PBEsol, fully quasi-harmonic predicts that Rb3Lu3Te2S4 (P-3m1) has a direction-averaged CLTE (PBEsol, full QHA, T = 300 K) of 16.9 10⁻⁶/K.
PBEsol, fully quasi-harmonic predicts that Mg4Zr5Ni6 (Amm2, no. 38) has a direction-averaged CLTE (PBEsol, full QHA, T = 300 K) of 11.1 10⁻⁶/K.
PBEsol, fully quasi-harmonic gives SrHf(BO3)2 (R-3, no. 148) a direction-averaged CLTE (PBEsol, full QHA, T = 300 K) of 5.2 10⁻⁶/K.
DFT (PBEsol) gives SrLu2O4 (Cmcm) a direction-averaged CLTE (PBEsol, full QHA, T = 300 K) of 9.8 10⁻⁶/K and a fraction of the positive thermal expansion canceled by negative-Grüneisen modes at 300 K (PBEsol) of 0.0 %.
PBEsol, fully quasi-harmonic gives NbV2 (Fd-3m, no. 227) a direction-averaged CLTE (PBEsol, full QHA, T = 300 K) of 6.6 10⁻⁶/K.
PBEsol, fully quasi-harmonic gives CaAlSiN3 (Cc) a direction-averaged CLTE (PBEsol, full QHA, T = 300 K) of 4.3 10⁻⁶/K.
PBEsol, fully quasi-harmonic gives CaRuGe (P4/nmm) a direction-averaged CLTE (PBEsol, full QHA, T = 300 K) of 9.7 10⁻⁶/K.
DFT (PBEsol) gives delafossite AgAlO2 (R-3m, no. 166) a direction-averaged CLTE (PBEsol, full QHA, T = 300 K) of 8.2 10⁻⁶/K and a fraction of the positive thermal expansion canceled by negative-Grüneisen modes at 300 K (PBEsol) of 0.0 %.
PBEsol, fully quasi-harmonic gives MgB2O4 (Ama2) a direction-averaged CLTE (PBEsol, full QHA, T = 300 K) of 5.6 10⁻⁶/K.
DFT (PBEsol) gives Y6NiI10 (P-1) a direction-averaged CLTE (PBEsol, full QHA, T = 300 K) of 28.9 10⁻⁶/K and a fraction of the positive thermal expansion canceled by negative-Grüneisen modes at 300 K (PBEsol) of 0.0 %.
DFT (PBEsol) predicts that Mg2NCl (R-3m, no. 166) has a direction-averaged CLTE (PBEsol, full QHA, T = 300 K) of 18.9 10⁻⁶/K and a fraction of the positive thermal expansion canceled by negative-Grüneisen modes at 300 K (PBEsol) of 0.0 %.
DFT (PBEsol) predicts that NaScO2 (Fd-3m, no. 227) has a direction-averaged CLTE (PBEsol, full QHA, T = 300 K) of 14.4 10⁻⁶/K and a fraction of the positive thermal expansion canceled by negative-Grüneisen modes at 300 K (PBEsol) of 0.0 %.
PBEsol, fully quasi-harmonic gives MgPtO3 (R-3, no. 148) a direction-averaged CLTE (PBEsol, full QHA, T = 300 K) of 6.8 10⁻⁶/K.
DFT (PBEsol) predicts that UPt2GaSi (P4/nmm, no. 129) has a direction-averaged CLTE (PBEsol, full QHA, T = 300 K) of 12.8 10⁻⁶/K and an absolute ratio of negative- to positive-Grüneisen mode contributions to thermal expansion at 300 K (PBEsol) of 0.0 %.
DFT (PBEsol) predicts that ordered LiBr0.75Cl0.25 (I-42m, no. 121) has a direction-averaged CLTE (PBEsol, full QHA, T = 300 K) of 24.0 10⁻⁶/K and a fraction of the positive thermal expansion canceled by negative-Grüneisen modes at 300 K (PBEsol) of 13 %.
PBEsol, fully quasi-harmonic gives CaB2O4 (C2/c) a direction-averaged CLTE (PBEsol, full QHA, T = 300 K) of 11.9 10⁻⁶/K.
PBEsol, fully quasi-harmonic predicts that Mg2Ge3O6(OH)4 (P1, no. 1) has a direction-averaged CLTE (PBEsol, full QHA, T = 300 K) of 8.9 10⁻⁶/K.
DFT (PBEsol) gives RuPdPt7Pb (I4/mmm, no. 139) a direction-averaged CLTE (PBEsol, full QHA, T = 300 K) of 11.1 10⁻⁶/K and a fraction of the positive thermal expansion canceled by negative-Grüneisen modes at 300 K (PBEsol) of 0.0 %.
PBEsol, fully quasi-harmonic gives Cs2NbPb2Sn3 (Cmcm, no. 63) a direction-averaged CLTE (PBEsol, full QHA, T = 300 K) of 24.3 10⁻⁶/K.
PBEsol, fully quasi-harmonic gives Na3AgO2 (Ibam) a direction-averaged CLTE (PBEsol, full QHA, T = 300 K) of 26.9 10⁻⁶/K.
PBEsol, fully quasi-harmonic gives ScPtGe (Pnma, no. 62) a direction-averaged CLTE (PBEsol, full QHA, T = 300 K) of 9.9 10⁻⁶/K.
DFT (PBEsol) gives KAl(CO3)2 (R-3, no. 148) a direction-averaged CLTE (PBEsol, full QHA, T = 300 K) of 13.7 10⁻⁶/K and a fraction of the positive thermal expansion canceled by negative-Grüneisen modes at 300 K (PBEsol) of 1 %.
DFT (PBEsol) predicts that CsLuZn3Te5 (R3m, no. 160) has a direction-averaged CLTE (PBEsol, full QHA, T = 300 K) of 12.0 10⁻⁶/K and a fraction of the positive thermal expansion canceled by negative-Grüneisen modes at 300 K (PBEsol) of 7 %.
DFT (PBEsol) predicts that AgBS2 (I-42d, no. 122) has a direction-averaged CLTE (PBEsol, full QHA, T = 300 K) of 7.3 10⁻⁶/K and a fraction of the positive thermal expansion canceled by negative-Grüneisen modes at 300 K (PBEsol) of 5 %.
Experiment gives SrMoO4 (I41/a) a linear thermal expansion coefficient of 11.5 10⁻⁶/K (powder, 298 to 1273 K, high-temperature X-ray diffraction). PBEsol, fully quasi-harmonic predicts that SrMoO4 (P-4, no. 81) has a direction-averaged CLTE (PBEsol, full QHA, T = 300 K) of 15.5 10⁻⁶/K.
PBEsol, fully quasi-harmonic gives SrPbZr2S6 (Pmc21, no. 26) a direction-averaged CLTE (PBEsol, full QHA, T = 300 K) of 13.7 10⁻⁶/K.
PBEsol, fully quasi-harmonic predicts that Sc2Hf5O13 (P1, no. 1) has a direction-averaged CLTE (PBEsol, full QHA, T = 300 K) of 9.7 10⁻⁶/K.
PBEsol, fully quasi-harmonic predicts that Cs4SrCl6 (R-3c, no. 167) has a direction-averaged CLTE (PBEsol, full QHA, T = 300 K) of 76.2 10⁻⁶/K.
PBEsol, fully quasi-harmonic gives ordered CuBSe0.5S1.5 (C2, no. 5) a direction-averaged CLTE (PBEsol, full QHA, T = 300 K) of 8.1 10⁻⁶/K.
PBEsol, fully quasi-harmonic predicts that ordered Sn0.2Ge0.8Te (R3m, no. 160) has a direction-averaged CLTE (PBEsol, full QHA, T = 300 K) of 12.3 10⁻⁶/K.
DFT (PBEsol) predicts that CuPS3 (C2221, no. 20) has a direction-averaged CLTE (PBEsol, full QHA, T = 300 K) of 12.3 10⁻⁶/K and a fraction of the positive thermal expansion canceled by negative-Grüneisen modes at 300 K (PBEsol) of 0.0 %.
PBEsol, fully quasi-harmonic gives KGaTeO5 (P-1) a direction-averaged CLTE (PBEsol, full QHA, T = 300 K) of 15.6 10⁻⁶/K.